Calculated properties

compound, symmetry, theory, result, experimental value
Cr4InCuS8, F-43m, r²SCAN, density 4.18 g/cm³; energy above competing phases -42 meV/atom; cohesive energy 4.11 eV/atom, -
molybdenum trichloride (MoCl3), Pmmn, r²SCAN, volume 26.7 Å³/atom, MoCl3 (C2/c): volume 22.32 Å³/atom (diffraction)
zirconium nitride chloride (ZrNCl), R-3m, rev-vdW-DF2, net magnetic moment 0.00 μB/atom, -
CsB2F7, Cm, HSE06, calculated least direct gap 9.98 eV; density 2.59 g/cm³; energy above competing phases -3 meV/atom, -
ZnBaSb2, Imm2, r²SCAN, net magnetic moment 0.00 μB/atom, -
PZT 50/50 (Pb2ZrTiO6), R3, r²SCAN+rVV10, volume 13.3 Å³/atom, -
MnKSb2, I4/mmm, r²SCAN+rVV10, net magnetic moment 0.00 μB/atom, -
Hf5AlSn2, I4/mcm, r²SCAN, density 11.44 g/cm³; energy above competing phases -27 meV/atom; cohesive energy 5.69 eV/atom; states at Fermi level 0.83 per eV per atom, -
arsenic trioxide (As2O3), Pc, r²SCAN+D4, volume 14.4 Å³/atom, "As2O3 (P21/c): volume 16.25 Å³/atom (100 K, diffraction)"
MnTi, Pm-3m, r²SCAN, bulk modulus 75 GPa; shear modulus 60 GPa; Young's modulus 143 GPa, -
RePb2O5, Ibam, GGA-PBEsol, formation energy -1.39 eV/atom, -
nine-layer rhombohedral barium ruthenate, -, r²SCAN, volume 13.8 Å³/atom, volume 13.78 Å³/atom (diffraction)
SnBaLi2S4, I-42m, r²SCAN, electronic permittivity by r2SCAN 4.63, -
OsW2B2, Immm, r²SCAN, bulk modulus 356 GPa, -
MgBe2BP3O12, C2, HSE06, net magnetic moment 0.00 μB/atom, -
lithium tetrafluoroaurate (LiAuF4), C2/c, r²SCAN, calculated least direct gap 2.75 eV, -